crystal; space group; system; measured; functional; remark; result
kochkarite (Bi₄PbTe₇); -; neutral bismuth-on-tellurium antisite defect (BiTe) (site 3 of 4), cell size N_atoms = 36; -; PBE+D3(BJ); -; "average outward displacement of the defect's nearest neighbors -0.067 Å; largest displacement of a host atom 0.069 Å"
HfMoN2; P-6m2; -; -; GGA-PBE; -; average DOS within approximately ±0.4 eV of the Fermi level 0.412 states/eV per atom
Al₂InP₃; Imm2, No. 44; -; -; GGA-PBEsol; -; ΔHf -0.45 eV atom⁻¹
CdMgO₆Zn₄; Cm, No. 8; -; -; LDA; -; cell volume per atom 12.2 Å^3/atom
BiSbO4; Cmmm; -; -; HSE; -; "theoretical largest eigenvalue gap in the neighborhood of the Fermi level 2.016 eV; theoretical E_LUMO − E_HOMO 2.016 eV"
hcp Ir; P63/mmc; (10-10) surface, 14.1 Å film; bulk Ir (Fm-3m): band gap = 0 eV (a metal, no gap); WC; -; theoretical band-gap energy 0.00 eV
Bi₃SbSe₅Te; -; sheet; -; LDA; -; ionization potential (IP) 5.75 eV
LaN₄Y₃; Pm3̄m, No. 221; -; -; GGA-PBE; -; theoretical band-gap energy 0.00 eV
GePd₂Si; Pmc2₁, No. 26; (0 1 0) surface, 18.5 Å thick; -; LDA; doubtful: it includes the strain energy of another functional's geometry; surface energy 1.98 J/m2
Ga₅InP₅Sb; P3m1, No. 156; -; -; LDA; -; "lattice parameter a 3.931 Å; lattice parameter c 19.50 Å"
BaCaO₈Pt₃; R3m, No. 160; -; -; HSE; -; theoretical band-gap energy 2.30 eV
tetragonal perovskite O₃SrZr; -; -; O3SrZr (Pnma): volume = 13.79 Å³/atom (diffraction); PET-OMat-S (machine-learned potential); -; cell volume per atom 14.2 Å^3/atom
AsSb₃Ta₅; Cm, No. 8; -; -; revPBE; -; average DOS within approximately ±0.4 eV of the Fermi level 0.371 states/eV per atom
AgInSTe; R3m; neutral Ag-on-Te antisite, 28-atom cell, from the pure elements; -; MACE-MPA-0 (machine-learned potential); -; formation energy 0.89 eV
N₄Sc₃Ti; Pm3̄m, No. 221; neutral scandium-on-titanium antisite defect (ScTi), 32-atom simulation cell, with respect to the elemental phases; -; PET-OMat-S (machine-learned potential); -; formation energy -0.67 eV
Li3InGa; R3m; -; -; GGA-PBE; -; "lattice parameter a 4.585 Å; lattice parameter c 14.27 Å; D_calc 3.938 g/cm3; mean NN distance 2.764 Å; shortest interatomic contact 2.736 Å"